DFT results

When AuGa2PdZr2 (space group P-6m2, no. 187) (1 + 1 superlattice) is calculated with DFT-LDA, the volume per atom is 17 Å3/atom. When SrCaRh2O2 (space group Pmmm) (2 + 2 superlattice) is calculated with r2SCAN meta-GGA, the volume per atom is 17 Å3/atom. We ran DFT (PBEsol) on AlGaHgNi3 (space group Pmmm, no. 47) (1 + 1 superlattice) and found that its volume per atom is 13 Å3/atom. When NNbTaZr (space group P21/m, no. 11) (2 + 2 superlattice) is calculated with DFT (PBEsol), the volume per atom is 15 Å3/atom. We ran r2SCAN meta-GGA on A15 AuTi3 and found that its volume per atom is 16 Å3/atom. Experiment gives AuTi3 (Pm-3n) a volume of 16.54 Å³/atom (diffraction). When Fe2NiPtV (space group P2/m, no. 10) (1 + 1 superlattice) is calculated with DFT (PBEsol) (remark: doubtful), the volume per atom is 12 Å3/atom. When Fe6MoW (space group Amm2, no. 38) (1 + 1 superlattice) is calculated with DFT (PBEsol), the volume per atom is 12 Å3/atom. We ran r2SCAN meta-GGA on AgAuPt6 (space group P4/mmm, no. 123) (1 + 1 superlattice) and found that its volume per atom is 16 Å3/atom. We ran r2SCAN+rVV10 on B3CoHf (space group Cmcm, no. 63) and found that its volume per atom is 9 Å3/atom. We ran MACE-MPA-0 (machine-learned potential) on B82-Zr2Al (space group P63/mmc) and found that its volume per atom is 20 Å3/atom. We ran r2SCAN+rVV10 on Co2Mn2PbSnZr2 (space group P-4m2, no. 115) (1 + 1 superlattice) (remark: not the ground state; doubtful: the cells may be in different spin or electronic states, so their differences needn't come from the stated change) and found that its volume per atom is 17 Å3/atom. When KO3Zr (space group C2/m, no. 12) is calculated with HSE06 hybrid DFT, the volume per atom is 14 Å3/atom. We ran PET-OMat-S (machine-learned potential) on Na2SSeSr (space group P3m1, no. 156) (3 + 3 superlattice) and found that its volume per atom is 27 Å3/atom. We ran PET-OMat-S (machine-learned potential) on HfInN2 (space group P4/nmm, no. 129) (2 + 2 superlattice) and found that its volume per atom is 13 Å3/atom. We ran r2SCAN meta-GGA on Co4CuNb (space group F-43m, no. 216) and found that its volume per atom is 12 Å3/atom. We ran MS-B86bl on AlInSe2 (space group Pmmm, no. 47) (3 + 3 superlattice) and found that its volume per atom is 24 Å3/atom. When Ti4SnSb (space group P-6m2) (1 + 1 superlattice) is calculated with DFT (PBEsol), the volume per atom is 18 Å3/atom. When CdTi2C (space group R-3m) is calculated with r2SCAN-L, the volume per atom is 15 Å3/atom. When CoCu2NbNiTi (space group P3m1, no. 156) (1 + 1 superlattice) is calculated with DFT (PBEsol), the volume per atom is 13 Å3/atom. When CsSbSr (space group P4/nmm, no. 129) is calculated with DFT (PBEsol), the volume per atom is 46 Å3/atom. When GeScBiS2Te2 (space group Imm2) (3 + 3 superlattice) is calculated with DFT (PBEsol), the volume per atom is 27 Å3/atom. We ran PET-OMat-S (machine-learned potential) on CoFeSiZn (space group Pmma, no. 51) (2 + 2 superlattice) and found that its volume per atom is 11 Å3/atom. When Sb (space group I41/amd, no. 141) is calculated with HSE06 hybrid DFT, the volume per atom is 28 Å3/atom. Experimentally, Sb (R-3m) has a volume of 30.20 Å³/atom (diffraction). We ran r2SCAN meta-GGA on Sr3Pb3Sn2O2 (space group R-3m) (2 + 2 superlattice) and found that its volume per atom is 27 Å3/atom. We ran r2SCAN meta-GGA on Al2Gd (space group Fd-3m, no. 227) and found that its volume per atom is 20 Å3/atom. We ran r2SCAN meta-GGA on MnO2SSeSr2Zn (space group P3m1, no. 156) (1 + 1 superlattice) and found that its volume per atom is 20 Å3/atom. We ran HSE06 hybrid DFT on La3LuO (space group Pm-3m, no. 221) and found that its volume per atom is 28 Å3/atom. We ran PET-OMat-S (machine-learned potential) on AuSn (space group P6/mmm, no. 191) (2 + 2 superlattice) and found that its volume per atom is 24 Å3/atom. Experiment gives AuSn (P63/mmc) a volume of 22.35 Å³/atom (diffraction). We ran r2SCAN meta-GGA on TaNbGaC (space group Pc) (2 + 2 superlattice) and found that its volume per atom is 14 Å3/atom. When Be8CoIrAl2 (space group P-4m2) (1 + 1 superlattice) is calculated with HSE06 hybrid DFT, the volume per atom is 9 Å3/atom. We ran HSEsol on AsPRb2Zn2 (space group P-3m1, no. 164) (2 + 2 superlattice) and found that its volume per atom is 27 Å3/atom. When AlMoNbV (space group Ama2, no. 40) is calculated with DFT (PBEsol), the volume per atom is 15 Å3/atom.